First-principles data

formula, space group, theory, remark, atomic volume [Å^3/atom], lab value
Sc₂NiAl, "P4/mmm, no. 123", DFT-PBEsol, -, 17.1, -
CsKNb₂O₆, "R3m, no. 160", r2SCAN+D3(BJ)-ATM, -, 14.0, -
LuScCCl₂, "P2/m, no. 10", rVV10, doubtful: it relaxed to a cell whose proportions differ from the given one's by over 8%, 19.4, -
SnZr₃, "I4/mmm, no. 139", DFT (LDA), -, 21.2, SnZr3 (Pm-3n): volume 22.31 Å³/atom (diffraction)
PbCd₃Se₄, "I-42m, no. 121", DFT-PBEsol, -, 30.6, -
Pd₃Ag₂Sn, "P2/m, no. 10", OFR2, -, 16.2, -
CsAgC2, P4/mmm, B3LYP+SOC, -, 32.6, -
Cu2ZnI4, I-42m, DFT-r2SCAN, -, 31.4, -